Nb1 O6 Zr2 (P3̄m1), +3.6% biaxial strain in the (0001) plane by DFT (r2SCAN) => V/N 11.0 Å^3/atom
thortveitite-type indium disilicate, +2% biaxial strain in the (001) plane by PET-MAD-S 1.6 (machine-learned potential) => E_strain 6.376 meV atom⁻¹, mean in-plane stress σ_∥ (positive = tensile) 4.185 GPa
Sr2NbTiO6 (P4/mmm), +2.25% shear strain between [110] and [001] by DFT (LDA) => electronic density of states near the Fermi level (within about 0.2 eV) 0.182 states/eV per atom, E_strain 1.687 meV atom⁻¹, stress in shear 1.988 GPa
F2 H1 P1 (P2₁2₁2₁) by r2SCAN+D3(BJ) => V/N 12.2 Å^3/atom
Cd1 Mg3 O4 (Pm3̄m), at 1.5 GPa by revPBE => calculated energy gap 1.24 eV
In2 La1 Sn1 (P4/mmm) by DFT-PBE => electronic density of states near the Fermi level (within about 0.2 eV) 0.537 states/eV per atom, shear modulus (VRH average) 25.74 GPa, Hill-averaged Young's modulus 66.25 GPa, elastic stiffness constant C11 82.04 GPa, elastic stiffness constant C12 43.76 GPa, elastic stiffness constant C13 34.59 GPa
Al2 Ga1 In1 O6 (Cm), +1.5% biaxial strain in the (010) plane, other dimensions held by DFT (LDA) (remark: doubtful) => harmonic mean of the directional hole effective masses 3.106 m0
Ge1 Se1 Sn1 Te1 (P4mm) by DFT (r2SCAN) => harmonic mean of the directional hole effective masses 0.104 m0
Hf2 O10 Sn3 (Cmmm), on the lattice of Ti2Sn3O10 by hybrid DFT (HSE06) => calculated energy gap 4.67 eV
Cs1 F6 Rb2 Sc1 (I4/m), +1.2% biaxial strain in the (110) plane by DFT (LDA) => electron band mass 0.49 m0
Ge1 Si2 (C2/m), +2.4% uniaxial strain along [100] by MACE-MPA-0 (machine-learned potential) => E_strain 4.992 meV atom⁻¹, axial stress under uniaxial loading (tensile positive) 3.091 GPa
Al1 Co1 La2 O6 (P4/mmm) by HSEsol (remark: doubtful) => maximum site-projected spin moment 0.006 μB
C49 HfSi2 (Cmcm) by MACE-MPA-0 (machine-learned potential) => V/N 16.1 Å^3/atom [lab value: volume = 16.23 Å³/atom (diffraction)]
Ni1 Pd1 Se2 Te2 (P2/m) by DFT (LDA) => calculated energy gap 0.00 eV
N3 Nb1 Ta2 (P6̄), +1% biaxial strain in the (0001) plane by SevenNet-l3i5 (machine-learned potential) => V/N 11.9 Å^3/atom
Hg3 S8 Zn5 (P3m1) by AM05 => calculated energy gap 0.68 eV